With r2SCAN, we obtain for GaFe2Si [P4/mmm] a lattice constant a of 2.771 Å and a lattice constant c of 5.665 Å.
With HSE06, we obtain for Rb2CdSe2O6 [R-3m] a lattice constant a of 5.782 Å and a lattice constant c of 19.90 Å. In experiments on it, a = 5.75, c = 19.669 Å (298 K, diffraction).
With r2SCAN, we obtain for AlMn4Ge [Pmc21] a lattice constant a of 3.933 Å, a lattice constant b of 7.946 Å and a lattice constant c of 5.339 Å.
With r2SCAN, we obtain for a Ca dopant on a Zn site (Ca(Zn)) (site 2 of 2) in 4H-ZnS (on 1 of 16 sublattice sites) a lattice constant a of 3.840 Å, a lattice constant c of 12.64 Å, a mean distance from the doped site to its 4 nearest neighbours of 2.601 Å and a change in volume per atom of 3.074 %.
Calculations on Sb2SSe2 [R-3m] with HSE06+D3 yield a lattice constant a of 3.962 Å, a lattice constant c of 28.75 Å, a density of 5.525 g/cm³, a mean distance to the nearest neighbour of 2.787 Å and a mean spacing of the layers of 9.583 Å.
With r2SCAN, we obtain for an O dopant on a N site (O(N)) (next to 2 Nb and 4 Ti) in Nb2Ti3C2N3 [I4/mmm] (on 1 of 15 sublattice sites) a lattice constant a of 3.077 Å, a lattice constant c of 21.77 Å, a mean distance from the doped site to its 6 nearest neighbours of 2.329 Å and a change in volume per atom of 0.412 %.
Calculations on Cd4MgS3Se2 [Cm] with HSE06 yield a lattice constant a of 21.84 Å, a lattice constant b of 4.209 Å and a lattice constant c of 5.940 Å.
With r2SCAN, we obtain for AgZrSc4 [P4/mmm] a lattice constant a of 3.237 Å, a lattice constant c of 13.21 Å, a density of 4.545 g/cm³, a mean distance to the nearest neighbour of 3.082 Å and a shortest distance between two atoms of 2.956 Å.
Calculations on Ca2RuCuO6 [R3] with PBEsol yield a lattice constant a of 5.449 Å, a lattice constant c of 13.09 Å, a density of 5.045 g/cm³, a mean distance to the nearest neighbour of 1.997 Å and a mean distance from Ca to its 6 nearest neighbours of 2.370 Å.
Calculations on FrMnF3 [Pm-3m] with PBEsol yield a lattice constant a of 4.336 Å.
With r2SCAN, we obtain for HfTi7N4 [Imm2] a lattice constant a of 6.108 Å, a lattice constant b of 6.989 Å and a lattice constant c of 7.128 Å.
Calculations on Sn2CuSeS3 [R-3m] with PBEsol yield a lattice constant a of 7.534 Å and a lattice constant c of 18.48 Å.
Calculations on a Hf dopant on a Mo site (Hf(Mo)) in beta-MoGe2 [I4/mmm] (on 1 of 16 sublattice sites) with r2SCAN yield a lattice constant a of 3.328 Å, a lattice constant c of 8.236 Å, a mean distance from the doped site to its 10 nearest neighbours of 2.758 Å and a change in volume per atom of 1.059 %.
With r2SCAN+rVV10, we obtain for a Ni dopant on a Pt site (Ni(Pt)) in PtN2O2 [R-3m] (on 1 of 7 sublattice sites) a lattice constant a of 3.093 Å, a lattice constant c of 23.85 Å, a mean distance from the doped site to its 6 nearest neighbours of 1.924 Å and a change in volume per atom of -1.594 %.
Calculations on LaAg4Zn [F-43m] with r2SCAN yield a lattice constant a of 7.885 Å.
With r2SCAN, we obtain for Cu2ScAlSe4 [Fmm2] a lattice constant a of 8.148 Å, a lattice constant b of 8.152 Å, a lattice constant c of 11.02 Å, a density of 4.675 g/cm³, a mean distance to the nearest neighbour of 2.429 Å and a mean distance from Sc to its 4 nearest neighbours of 2.590 Å.
With r2SCAN, we obtain for YAl [Pm-3m] a lattice constant a of 3.602 Å. As measured, it has a = 3.754 Å (CsCl type, 298 K).
With r2SCAN, we obtain for CdAl11Co12Si6 [P31m] a lattice constant a of 6.705 Å and a lattice constant c of 9.918 Å.
Calculations on a Si dopant on a P site (Si(P)) (site 2 of 3) in AlB6N4P3 [R3m] (dopant: Si, 16.7%) with r2SCAN yield a lattice constant a of 2.937 Å, a lattice constant c of 51.23 Å, a mean distance from the doped site to its 4 nearest neighbours of 1.990 Å and a change in volume per atom of 0.283 %.
With r2SCAN, we obtain for WO3 [P-421m] a lattice constant a of 7.565 Å and a lattice constant c of 3.899 Å.
Calculations on Ni3Ga2Al [P4/mmm] with r2SCAN yield a lattice constant a of 2.887 Å, a lattice constant c of 8.531 Å, a density of 7.997 g/cm³, a mean distance to the nearest neighbour of 2.486 Å and a shortest distance between two atoms of 2.484 Å.
Calculations on an I dopant on a Te site (I(Te)) (site 2 of 2) in W2S2SeTe [P3m1] (on 1 of 6 sublattice sites) with r2SCAN+rVV10 yield a lattice constant a of 3.285 Å, a lattice constant c of 26.18 Å, a mean distance from the doped site to its 3 nearest neighbours of 2.738 Å and a change in volume per atom of -0.271 %.
With r2SCAN, we obtain for Ni8Co4Fe [C2/m] a lattice constant a of 7.854 Å, a lattice constant b of 3.466 Å, a lattice constant c of 10.21 Å, a density of 9.123 g/cm³, a mean distance to the nearest neighbour of 2.450 Å and a β of the conventional cell of 94.62 °.
With HSE06, we obtain for a Co dopant on an Al site (Co(Al)) in Rh2O3(II)-type Al2O3 (on 1 of 16 sublattice sites) a lattice constant a of 6.992 Å, a lattice constant b of 4.794 Å, a lattice constant c of 4.932 Å, a mean distance from the doped site to its 6 nearest neighbours of 1.924 Å and a change in volume per atom of -0.081 %.